Computed values

When Mo<sub>2</sub>CrRuN<sub>4</sub> (P-3m1, trigonal) (P-3m1 ordering, 18% unlike pairs) is calculated with HSE12s, the theoretical band gap is 0.00 eV.

We ran hybrid DFT (HSE06) on Ag<sub>3</sub>NbSeTe<sub>3</sub> (Ima2, orthorhombic) and found that its theoretical band gap is 1.78 eV.

When Mg<sub>2</sub>SiSe<sub>4</sub> (P-3m1, trigonal) is calculated with TPSSh, the theoretical band gap is 2.18 eV.

In experiments on YbSe (Fm-3m), the band gap is 1.45 eV (upper end of a quoted experimental range). When YbSe (Pm-3m) is calculated with hybrid DFT (HSE06), the theoretical band gap is 0.72 eV.

We ran DD-r2SCANH on alpha-oxygen (C2/m, monoclinic) (initial space group C2/c) and found that its theoretical band gap is 10.66 eV.

We ran M08-HX on cubic spinel zinc gallate (biaxially strained by +0.5% in the (001) plane) and found that its theoretical band gap is 7.95 eV.

When LiAg<sub>2</sub>PCl<sub>6</sub> (R3, rhombohedral) (biaxially strained by -1% in the (0001) plane) is calculated with HSE06+D3, the theoretical band gap is 4.44 eV.

When SrHfP<sub>2</sub>O<sub>8</sub> (P-3, trigonal) is calculated with DFT-PBEsol, the theoretical band gap is 4.23 eV.

When La2O2Cl5 (Cmmm) is calculated with hybrid DFT (HSE06), the theoretical band gap is 0.00 eV.

We ran rVV10 on Si<sub>2</sub>H<sub>8</sub>NO<sub>2</sub>P (P2<sub>1</sub>/c, monoclinic) and found that its theoretical band gap is 3.03 eV.

When AgCu<sub>2</sub>GaS<sub>4</sub> (Pmn2<sub>1</sub>, orthorhombic) (-3% [001] uniaxial strain, lateral dimensions fixed) is calculated with TPSS, the theoretical band gap is 0.00 eV.

When CaAuGa<sub>6</sub> (P4/mmm, tetragonal) (at p = 5 GPa) is calculated with hybrid DFT (HSE06), the theoretical band gap is 0.00 eV.

We ran rev-vdW-DF2 on NbS (P-6m2) (+1.5% uniaxial strain along [1-100], other dimensions held) and found that its theoretical band gap is 0.00 eV.

We ran hybrid DFT (HSE06) on HfTa<sub>2</sub>Fe<sub>3</sub> (P4/mmm, tetragonal) (fixed NbTa<sub>2</sub>Fe<sub>3</sub> cell) and found that its theoretical band gap is 0.00 eV.

When CsHgAs<sub>3</sub>O<sub>6</sub> (R3, rhombohedral) is calculated with PBEsol+D3(BJ), the theoretical band gap is 1.60 eV.

We ran HSE06+D3(BJ) on TeSe<sub>2</sub> (P2<sub>1</sub>, monoclinic) and found that its theoretical band gap is 1.40 eV.

When C<sub>12</sub>H<sub>6</sub>S<sub>6</sub> (C2/c, monoclinic) (fixed C<sub>12</sub>H<sub>6</sub>Se<sub>6</sub> cell) is calculated with B3LYP, the theoretical band gap is 2.25 eV.

When Pd<sub>3</sub>NiZn<sub>2</sub> (P4/mmm, tetragonal) is calculated with DFT-PBEsol, the theoretical band gap is 0.00 eV.

We ran DFT (LDA) on HfWCSi (R3m, rhombohedral) (at p = 20 GPa) and found that its theoretical band gap is 0.00 eV.

When CrO<sub>2</sub>Cl<sub>2</sub> (P2<sub>1</sub>, monoclinic) (at p = 1 GPa) is calculated with HSE06+D3, the theoretical band gap is 3.54 eV.

We ran hybrid DFT (HSE06) on Cd<sub>3</sub>Zn<sub>2</sub>Se<sub>4</sub>Te (Imm2, orthorhombic) and found that its theoretical band gap is 1.25 eV.

When BiTlF6 (Fm-3m) (-1.2% uniaxial strain along [001]) is calculated with hybrid DFT (HSE06), the theoretical band gap is 3.39 eV.

When Ba2PbTiO6 (Fm-3m) (+2% biaxial strain in the (001) plane) is calculated with hybrid DFT (HSE06), the theoretical band gap is 2.64 eV.

We ran HSE06+D3(BJ) on C<sub>8</sub>H<sub>4</sub>As<sub>2</sub> (P2<sub>1</sub>/c, monoclinic) (at p = 1.5 GPa) (remark: doubtful: it relaxed to a cell whose proportions differ from the given one's by over 8%) and found that its theoretical band gap is 1.38 eV.

When ZrPtSSe<sub>3</sub> (Pm, monoclinic) is calculated with QSGW, the theoretical band gap is 1.07 eV.

We ran DFT-PBEsol on TiNiAl<sub>6</sub> (C2/m, monoclinic) (at p = 2.5 GPa) and found that its theoretical band gap is 0.00 eV.

When Sc<sub>2</sub>InGaN<sub>4</sub> (Ima2, orthorhombic) (at p = 5 GPa) is calculated with hybrid DFT (HSE06), the theoretical band gap is 3.12 eV.

When HfZr<sub>5</sub>N<sub>6</sub> (P-62m, hexagonal) (fixed HfZr<sub>5</sub>O<sub>6</sub> cell) is calculated with HISS+SOC, the theoretical band gap is 0.00 eV.

We ran optB88-vdW on NiCu (Pm-3m) and found that its theoretical band gap is 0.00 eV.

We ran hybrid DFT (HSE06) on YFe (P6<sub>3</sub>/mmc, hexagonal) and found that its theoretical band gap is 0.00 eV.

When TiTaRe<sub>3</sub> (Fmm2, orthorhombic) is calculated with DFT (LDA), the theoretical band gap is 0.00 eV.

When TaCr<sub>8</sub> (I4/mmm, tetragonal) (shear strain of +3.38% between the [100] and [001] directions) is calculated with DFT (LDA), the theoretical band gap is 0.00 eV.